DFT results

We ran HSE06+D3(BJ) on Pb incorporated on the Bi sublattice (Pb_{Bi}) in Bi2SrO4 in R-3m, no. 166 (sublattice concentration 1/8) and found that its calculated widest gap in the density of states around EF is 1.738 eV, its calculated energy separation between the highest filled and lowest empty states is 0.864 eV, its total magnetization of the cell is 1 Bohr magnetons and its maximum site-projected spin moment is 0.206 Bohr magnetons.

We ran optB86b-vdW on a sheet of SnAc2At2 and found that its calculated widest gap in the density of states around EF is 0.425 eV and its calculated energy separation between the highest filled and lowest empty states is 0.425 eV.

We ran rVV10 on CsKPdH4 in I-4m2 and found that its calculated widest gap in the density of states around EF is 2.305 eV and its calculated energy separation between the highest filled and lowest empty states is 2.305 eV.

When Se substituting for Cl (site 1 of 2) in Na2CdSnCl6 in R3 (1 in 24) is calculated with r²SCAN, the calculated widest gap in the density of states around EF is 1.837 eV and the calculated energy separation between the highest filled and lowest empty states is 0.560 eV.

When undoped MgGeO3 (Pbca) is measured, the optical gap is 5.68 eV (polycrystal, 295 K, diffuse reflectance). We ran DD-RSH-CAM on Pt substituting for Mg in ilmenite-type MgGeO3 in R-3 (1 in 8) and found that its calculated widest gap in the density of states around EF is 5.018 eV, its calculated energy separation between the highest filled and lowest empty states is 5.018 eV, its total magnetization of the cell is 2 Bohr magnetons and its maximum site-projected spin moment is 1.487 Bohr magnetons.

When ZrTl2Br6 in C2/m, no. 12 is calculated with HSE, the calculated widest gap in the density of states around EF is 3.564 eV and the calculated energy separation between the highest filled and lowest empty states is 3.564 eV.

In experiments on undoped CaSnO3 (orthorhombic perovskite), the band gap is 4.4 eV. When S substituting for O (next to 1 Sn) in CaSnO3 in P21/c (1 in 24) is calculated with r²SCAN, the calculated widest gap in the density of states around EF is 2.545 eV and the calculated energy separation between the highest filled and lowest empty states is 2.545 eV.

When Ge incorporated on the P sublattice (Ge_{P}) (site 2 of 2) in Ga3In4P2As5 in Cm, no. 8 (sublattice concentration 1/6) is calculated with HSE, the calculated widest gap in the density of states around EF is 0.484 eV and the calculated energy separation between the highest filled and lowest empty states is 0.000 eV.

When Zr incorporated on the Bi sublattice (Zr_{Bi}) (site 2 of 2) in V2Bi4O11 in P-1, no. 2 (sublattice concentration 1/8) is calculated with DD-RSH-CAM, the calculated widest gap in the density of states around EF is 4.106 eV, the calculated energy separation between the highest filled and lowest empty states is 4.106 eV, the total magnetization of the cell is 1 Bohr magnetons and the maximum site-projected spin moment is 0.800 Bohr magnetons.

When a neutral Se vacancy (site 2 of 2) in Zn6S2Se3Te in P-4m2 (24-atom cell) is calculated with r2SCAN0+SOC, the calculated widest gap in the density of states around EF is 2.791 eV and the calculated energy separation between the highest filled and lowest empty states is 2.791 eV.

We ran GGA-PBEsol on a neutral Cl monovacancy (V_{Cl}) in LiRbTeCl6 in P312, no. 149 (27-site supercell) (remark: doubtful) and found that its calculated widest gap in the density of states around EF is 1.261 eV.

We ran HSE on Mo incorporated on the Ta sublattice (Mo_{Ta}) in TaBi2NaO6 in R3, no. 146 (sublattice concentration 1/4) (remark: doubtful) and found that its calculated widest gap in the density of states around EF is 2.463 eV.

We ran GGA-PBEsol on Sn incorporated on the Si sublattice (Sn_{Si}) (site 4 of 4) in ordered Si3.5Ge2.5C in C2, no. 5 (sublattice concentration 1/21) and found that its calculated widest gap in the density of states around EF is 0.378 eV and its calculated energy separation between the highest filled and lowest empty states is 0.378 eV.

We ran PBE0-1/3 on a neutral Se vacancy (4-fold site) in TlCuZrSe3 in Cmcm (36-atom cell) and found that its calculated widest gap in the density of states around EF is 2.418 eV and its calculated energy separation between the highest filled and lowest empty states is 2.418 eV.

We ran rVV10 on Se incorporated on the Br sublattice (Se_{Br}) in CuAs7PS7Br in P2_1/c, no. 14 (sublattice concentration 1/4) and found that its calculated widest gap in the density of states around EF is 1.287 eV and its calculated energy separation between the highest filled and lowest empty states is 0.048 eV.

Experimentally, undoped AgAlS2 (I-42d) has a band gap of 3.13 eV (single crystal, room-temperature gap). We ran HSE on Nb substituting for Ag in AgAlS2 in P3m1 (1 in 9) and found that its calculated widest gap in the density of states around EF is 0.733 eV, its calculated energy separation between the highest filled and lowest empty states is 0.000 eV, its total magnetization of the cell is 4 Bohr magnetons and its maximum site-projected spin moment is 2.059 Bohr magnetons.

We ran HSE on a neutral O monovacancy (V_{O}) (next to 1 Se) in CaH4SeO6 in C2/c, no. 15 (24-site supercell) and found that its calculated widest gap in the density of states around EF is 5.579 eV and its calculated energy separation between the highest filled and lowest empty states is 5.579 eV.

We ran HSE on Zn incorporated on the Al sublattice (Zn_{Al}) (next to 4 As) in AlIn2PAs2 in P1, no. 1 (sublattice concentration 1/4) and found that its calculated widest gap in the density of states around EF is 1.194 eV and its calculated energy separation between the highest filled and lowest empty states is 0.000 eV.

When Sc incorporated on the Al sublattice (Sc_{Al}) (4-fold site) in ordered MgIn0.5Al1.5O4 in C2/m, no. 12 (sublattice concentration 1/6) is calculated with GGA-PBEsol, the calculated widest gap in the density of states around EF is 3.406 eV and the calculated energy separation between the highest filled and lowest empty states is 3.406 eV.

When Rb2Mg3GeP4 in C222 is calculated with r²SCAN, the calculated widest gap in the density of states around EF is 1.219 eV and the calculated energy separation between the highest filled and lowest empty states is 1.219 eV.

In the lab, undoped SrB4O7 (orthorhombic Pmn21) shows an optical gap of 10.33 eV (optical absorption edge). We ran DD-r2SCANH on F substituting for O (site 3 of 4) in SrB4O7 in Pmn21 (1 in 28) and found that its calculated widest gap in the density of states around EF is 5.203 eV, its calculated energy separation between the highest filled and lowest empty states is 5.055 eV, its total magnetization of the cell is 1 Bohr magnetons and its maximum site-projected spin moment is 0.227 Bohr magnetons.

As measured, SrHfO3 (cubic perovskite, Pm-3m) has a band gap of 6.1 eV. We ran HISS on tetragonal strontium hafnium oxide in I4/mcm, no. 140 and found that its calculated widest gap in the density of states around EF is 6.579 eV and its calculated energy separation between the highest filled and lowest empty states is 6.579 eV.

When a neutral In interstitial (In_{i}) in In2ScNaCl6 in R3, no. 146 (30-site supercell) is calculated with r²SCAN, the calculated widest gap in the density of states around EF is 1.177 eV and the calculated energy separation between the highest filled and lowest empty states is 0.237 eV.

When Cr4InAuS8 in F-43m, no. 216 is calculated with HSE, the calculated widest gap in the density of states around EF is 0.952 eV, the calculated energy separation between the highest filled and lowest empty states is 0.952 eV and the maximum site-projected spin moment is 2.992 Bohr magnetons.